Simulation summary

Calculations on cubic MnBa2H6 (Fm-3m) with DFT (r2SCAN) yield a mean atomic volume of 14 Å^3/atom.

With r2SCAN+U, we obtain for monoclinic NiCuO2 (C2/m) a mean atomic volume of 10 Å^3/atom.

Calculations on orthorhombic PbCs4SBr4 (Pmm2) with r2SCAN+rVV10 yield a mean atomic volume of 36 Å^3/atom.

With DFT (r2SCAN), we obtain for orthorhombic Ni2Co2FeTh (Cmmm) a mean atomic volume of 14 Å^3/atom.

With r2SCAN+U, we obtain for rhombohedral MnLi2KF6 (R-3) a mean atomic volume of 12 Å^3/atom.

Calculations on trigonal Cs2TeO3 (cesium tellurite) (P-3) with DFT-PBE yield a mean atomic volume of 28 Å^3/atom.

With r2SCAN+rVV10, we obtain for monoclinic NbHfSCl7 (C2) a mean atomic volume of 28 Å^3/atom.

Calculations on monoclinic ZnCoO4H4 (Cm) with r2SCAN+rVV10 yield a mean atomic volume of 8 Å^3/atom.

With DFT (r2SCAN), we obtain for monoclinic ArCsZnCl3 (P21) a mean atomic volume of 32 Å^3/atom.

Calculations on triclinic Pb3Cs4P4S15 (P1) with DFT (r2SCAN) yield a mean atomic volume of 30 Å^3/atom.

When AuAg3Te2 (I4132) is measured, the volume is 23.37 Å³/atom (diffraction). Calculations on monoclinic AuAg3Te2 (Pc) with r2SCAN+rVV10 yield a mean atomic volume of 25 Å^3/atom.

As measured, NiNdO3 (Pnma) has a volume of 11.03 Å³/atom (diffraction). Calculations on orthorhombic NiNdO3 with r2SCAN+U yield a mean atomic volume of 11 Å^3/atom.

With PBE0, we obtain for Sr3Sm2Zr4F28 (P21/c) a mean atomic volume of 20 Å^3/atom.

Calculations on tetragonal PdCs2I3Br3 (P4/mmm) with DFT (r2SCAN) yield a mean atomic volume of 39 Å^3/atom.

Calculations on monoclinic WPbBa2O6 (P21/c) with DFT (r2SCAN) yield a mean atomic volume of 16 Å^3/atom.

With r2SCAN+rVV10, we obtain for Pd2I5Br (Fdd2) a mean atomic volume of 31 Å^3/atom.